{"compound": "MgNb2N4", "space_group": "P4122", "method": "r2SCAN", "calculated smallest valence-to-conduction band separation at the same k-point [eV]": 0.95}
{"compound": "monoclinic AuInGa₂O₆", "space_group": "P2/m, no. 10", "method": "r2SCAN", "calculated smallest valence-to-conduction band separation at the same k-point [eV]": 1.56}
{"compound": "monoclinic Ru(SCN)₂", "space_group": "C2/m, no. 12", "method": "HSE06", "calculated smallest valence-to-conduction band separation at the same k-point [eV]": 2.45}
{"compound": "triclinic YBiCo₂Se₅", "space_group": "P1, no. 1", "method": "r²SCAN+rVV10", "calculated smallest valence-to-conduction band separation at the same k-point [eV]": 0.52}
{"compound": "cubic K₆MgSi₈", "space_group": "Pa3̄, no. 205", "method": "HSE06", "calculated smallest valence-to-conduction band separation at the same k-point [eV]": 2.62}
{"compound": "monoclinic GaTi₂SiN₅", "space_group": "P2₁/m, no. 11", "method": "r2SCAN", "calculated smallest valence-to-conduction band separation at the same k-point [eV]": 1.54}
{"compound": "trigonal YGeRuO₆", "space_group": "P3̄1c, no. 163", "method": "HSE06", "calculated smallest valence-to-conduction band separation at the same k-point [eV]": 2.70}
{"compound": "trigonal YBiSnO₆", "space_group": "P321, no. 150", "method": "r²SCAN+rVV10", "calculated smallest valence-to-conduction band separation at the same k-point [eV]": 1.50}
{"compound": "monoclinic BeB₄O₆(OH)₂", "space_group": "P2₁, no. 4", "method": "HSE06", "calculated smallest valence-to-conduction band separation at the same k-point [eV]": 9.20}
{"compound": "V3BO6", "space_group": "Pnma", "method": "r²SCAN+U", "calculated smallest valence-to-conduction band separation at the same k-point [eV]": 0.65}
{"compound": "andalusite-type Al₂GeO₅", "method": "HSE06", "calculated smallest valence-to-conduction band separation at the same k-point [eV]": 5.72, "calculated band gap including spin-orbit coupling [eV]": 5.72}
{"compound": "triclinic Pd₂InF₇", "space_group": "P1̄, no. 2", "method": "r2SCAN", "calculated smallest valence-to-conduction band separation at the same k-point [eV]": 1.55}
{"compound": "trigonal Al₂WO₆", "space_group": "P3̄1m, no. 162", "method": "r²SCANh", "calculated smallest valence-to-conduction band separation at the same k-point [eV]": 4.12, "calculated band gap including spin-orbit coupling [eV]": 3.56, "crystallographic density Dx [g/cm^3]": 6.68, "energy above the convex hull of competing phases [meV per atom]": 39}
{"compound": "orthorhombic MnPoO₃", "space_group": "Pnma, no. 62", "method": "r²SCAN+U", "calculated smallest valence-to-conduction band separation at the same k-point [eV]": 2.68, "calculated band gap including spin-orbit coupling [eV]": 1.99}
{"compound": "cubic Sn₁₂Ge₅", "space_group": "Fd3̄m, no. 227", "method": "r2SCAN", "calculated smallest valence-to-conduction band separation at the same k-point [eV]": 0.26}
{"compound": "ilmenite silver antimonate", "experiment": "AgSbO3 (Fd-3m): optical gap 2.3 eV (at room temperature, by spectroscopic ellipsometry, on a polished pressed pellet)", "method": "r²SCANh", "calculated smallest valence-to-conduction band separation at the same k-point [eV]": 1.65, "crystallographic density Dx [g/cm^3]": 6.72, "energy above the convex hull of competing phases [meV per atom]": 25}
{"compound": "orthorhombic CmSBr", "space_group": "Pmmn, no. 59", "method": "HSE06", "calculated smallest valence-to-conduction band separation at the same k-point [eV]": 3.60}
{"compound": "corundum-type In2O3", "space_group": "R-3c", "experiment": "In2O3 (cubic, Ia-3): band gap 2.8 eV (direct)", "method": "r²SCAN+U", "calculated smallest valence-to-conduction band separation at the same k-point [eV]": 1.84}
{"compound": "rhombohedral Rh(NO₂)₃", "space_group": "R3̄, no. 148", "method": "HSE06", "calculated smallest valence-to-conduction band separation at the same k-point [eV]": 3.58}
{"compound": "triclinic zinc pyrovanadate (Zn₂V₂O₇)", "space_group": "P1̄, no. 2", "method": "HSE06", "calculated smallest valence-to-conduction band separation at the same k-point [eV]": 4.43}
{"compound": "MgAl2SiN4", "space_group": "Pc", "method": "HSE06", "calculated smallest valence-to-conduction band separation at the same k-point [eV]": 5.50, "crystallographic density Dx [g/cm^3]": 3.22}
{"compound": "monoclinic CaMnHf₂Se₆", "space_group": "C2/m, no. 12", "method": "r2SCAN", "calculated smallest valence-to-conduction band separation at the same k-point [eV]": 1.03}
{"compound": "tetragonal ZrRuO₄", "space_group": "I4₁md, no. 109", "method": "HSE06", "calculated smallest valence-to-conduction band separation at the same k-point [eV]": 1.79}
{"compound": "tetragonal manganese dioxide (MnO₂)", "space_group": "I4₁/amd, no. 141", "experiment": "MnO2 (P42/mnm): band gap 0.26 eV (powder)", "method": "r²SCAN+U", "calculated smallest valence-to-conduction band separation at the same k-point [eV]": 1.16}
{"compound": "YScO3", "space_group": "R3c", "experiment": "YScO3 (perovskite, Pnma): density 4.931 g/cm³ (from unit-cell volume)", "method": "r²SCANh", "calculated smallest valence-to-conduction band separation at the same k-point [eV]": 6.06, "crystallographic density Dx [g/cm^3]": 4.73, "energy above the convex hull of competing phases [meV per atom]": 36}
{"compound": "orthorhombic AlGe₂N₃", "space_group": "Pca2₁, no. 29", "method": "r2SCAN", "calculated smallest valence-to-conduction band separation at the same k-point [eV]": 2.54}
{"compound": "Mg2FeInMo2O8", "space_group": "Imm2", "method": "r²SCAN+U", "calculated smallest valence-to-conduction band separation at the same k-point [eV]": 1.79}
{"compound": "cubic Li₆SbOF", "space_group": "F4̄3m, no. 216", "method": "HSE06", "calculated smallest valence-to-conduction band separation at the same k-point [eV]": 1.54, "calculated band gap including spin-orbit coupling [eV]": 1.40}
{"compound": "orthorhombic RhOF", "space_group": "Pmn2₁, no. 31", "method": "HSE06", "calculated smallest valence-to-conduction band separation at the same k-point [eV]": 2.26}
{"compound": "orthorhombic MgSiTeO₅", "space_group": "P2₁2₁2₁, no. 19", "method": "r²SCAN+rVV10", "calculated smallest valence-to-conduction band separation at the same k-point [eV]": 4.67}
{"compound": "monoclinic Si₃O₄", "space_group": "P2, no. 3", "method": "r2SCAN", "calculated smallest valence-to-conduction band separation at the same k-point [eV]": 1.71}
{"compound": "La2Co2S5", "space_group": "Cmc21", "method": "HSE06+D3", "calculated smallest valence-to-conduction band separation at the same k-point [eV]": 2.03, "crystallographic density Dx [g/cm^3]": 5.18}